Calculated properties

[r2SCAN+D3(BJ)-ATM] cadmium mercury zinc sulfide (CdHgZnS₃) in Pmm2, Zn-site Au (Au_Zn) (site 2 of 2), site fraction 1/4: energy of substitution = 2.80 eV
[r2SCAN+D4] hexagonal Ga2S3 in P61: formation energy from the elements = -0.89 eV/atom [experimental value: Ga2S3 (Cc): formation enthalpy -516 kJ/mol (298 K, thermochemical tables)]
[PET-MAD-S 1.6 (machine-learned potential)] ordered Mg₀.₄Zn₀.₆S₀.₂Se₀.₈ in P1: compression modulus = 57 GPa
[PBEsol] ordered SnSe₀.₅Te₀.₅ in Pmc2₁: formation energy from the elements = -0.33 eV/atom
[r2SCAN+SOC] HfS in I41md, (100) surface, 11.8 Å film: valence band maximum below the vacuum level = 4.20 eV
[HSE06] Ag₂GeSbS₄ in Pmn2₁, S-site As (As_S) (site 2 of 3), site fraction 1/16 (remark: doubtful: the cells may differ in a second way, such as a distortion that only some of them made, so their differences needn't come from the stated change): energy of substitution = 0.17 eV
[r2SCAN] magnesium scandium niobium oxide (Mg₂ScNbO₆) in R3, Nb-site Ru (Ru_Nb), site fraction 1/4: total spin magnetic moment of the cell = 3 μ_B
[PBEsol] ordered Rb₀.₈K₀.₂I in I4/mmm: compression modulus = 11 GPa
[PBEsol] indium nickel oxide (InNiO₃) in R3c, (112̄0) surface, film 7.8 angstroms in thickness: CBM depth below vacuum = 5.82 eV
[r2SCAN] Zr₅Ag intermetallic in P4/mmm, (101) surface, film 6.1 angstroms in thickness: surface energy γ = 1.78 J/m^2
[r2SCAN+SOC] ordered Zr₀.₇₅Ti₀.₂₅Pd₃ in P3̄m1: formation energy from the elements = -0.80 eV/atom
[r2SCAN] lanthanum manganese rhodium phosphide (La₂Mn₃RhP₄) in P4̄m2, neutral Rh-on-Mn antisite defect (Rh_Mn) (site 3 of 3), 30-site supercell: density of states N(E) averaged over approximately EF ± 0.4 eV = 0.618 states/eV per atom, DOS spin polarization near EF = -4.89 %, total spin magnetic moment of the cell = 26.4 μ_B, maximum local spin moment = 3.277 μ_B
[r2SCAN+rVV10] V₂WMo₂ intermetallic in R3̄m: density of states N(E) averaged over approximately EF ± 0.2 eV = 0.553 states/eV per atom
[r2SCAN] Rh₅In₆ intermetallic in Immm: unit-cell parameter a = 4.545 Å, lattice constant b = 6.253 Å, c lattice constant = 13.63 Å
[HSE06] RhPt₂Cu₅ intermetallic in I4/mmm: theoretical Eg = 0.00 eV
[PBEsol] Al3As2Sb in P63mc, (10-10) surface, 10.7 Å film: theoretical Eg = 0.78 eV
[PBEsol] Ge₆SiC in P1, neutral Ge monovacancy (V_Ge) (site 1 of 6), 32-site supercell: density of states N(E) averaged over approximately EF ± 0.4 eV = 0.217 states/eV per atom
[r2SCAN] ZnSiO₃ in Pnc2, (010) surface, film 14.4 angstroms in thickness: surface energy γ = 0.91 J/m^2
[r2SCAN+SOC] Ba₃Ga₂Al₃ intermetallic in P6₃/mmc, Ba-site K (K_Ba) (14-fold site), site fraction 1/12: density of states N(E) averaged over approximately EF ± 0.4 eV = 0.426 states/eV per atom
[HSE06] Ba2FeNbO6 in Fm-3m (remark: not the ground state): mean atomic volume = 13.2 Å³/atom
[r2SCAN] Hf3RhCu2 in P4/mmm, (101) surface, 9.2 Å film: surface energy γ = 2.07 J/m^2
[r2SCAN] strontium manganese iridium phosphide (SrMnIrP₂) in I4̄m2, (100) surface, film 7.9 angstroms in thickness: density of states N(E) averaged over approximately EF ± 0.2 eV = 0.501 states/eV per atom, DOS spin polarization near EF = -30.17 %, maximum local spin moment = 3.112 μ_B
[LDA] La₂Cu₄Zn₃Ga intermetallic in P4̄m2, neutral Zn monovacancy (V_Zn) (4-fold site), 30-site supercell: density of states N(E) averaged over approximately EF ± 0.4 eV = 0.654 states/eV per atom
[HSE03] Ti₂Pd₂GaBi intermetallic in I4̄2d, (110) surface, film 4.3 angstroms in thickness: valence band maximum below the vacuum level = 4.29 eV
[r2SCAN] CaPd₂Ga₃ intermetallic in P6/mmm: density of states N(E) averaged over approximately EF ± 0.4 eV = 0.406 states/eV per atom
[r2SCAN] titanium hafnium niobium carbide (TiHf₂NbC₄) in R3m, neutral Ti-on-Nb antisite defect (Ti_Nb), 32-site supercell: average outward breathing displacement of the defect's nearest neighbours = -0.016 Å, max. displacement of host atoms = 0.021 Å
[r2SCAN+rVV10] Ta2Mo2Se5Te3 in P3m1, neutral Ta interstitial, 36-atom cell: max. displacement of host atoms = 2.089 Å
[PBEsol] SrPdPb3 in Fmm2: density of states N(E) averaged over approximately EF ± 0.4 eV = 0.383 states/eV per atom
[r2SCAN] titanium copper telluride (Ti₆CuTe₂), slab cut parallel to the (101̄0) plane, ca. 12 Å thick, in the ordered crystal's own setting, outermost Ti sites occupied by Zr: density of states N(E) averaged over approximately EF ± 0.2 eV = 0.722 states/eV per atom, DOS spin polarization near EF = 15.59 %, maximum local spin moment = 0.719 μ_B
[PBEsol] BaSr7Ti8O24 in Pm-3m, neutral O vacancy (site 1 of 2), 40-atom cell (remark: doubtful: the moment doesn't fit the electron count, so bands are partly filled on this k-mesh): total spin magnetic moment of the cell = 1.191 μ_B, maximum local spin moment = 0.210 μ_B
[HSE06] HfZrNb2N4 in P-6m2, neutral N vacancy (next to 3 Nb and 3 Zr), 32-atom cell, from the pure elements (remark: doubtful: it includes the strain energy of another functional's geometry): ΔEf = 3.06 eV
[r2SCAN+rVV10] cobalt chloride (CoCl₃) in C2/m, free-standing 2D crystal, 1-layer: mean nearest-neighbour distance = 2.239 Å, height difference Δz between the highest and lowest atoms = 2.531 Å, unit-cell parameter a = 5.723 Å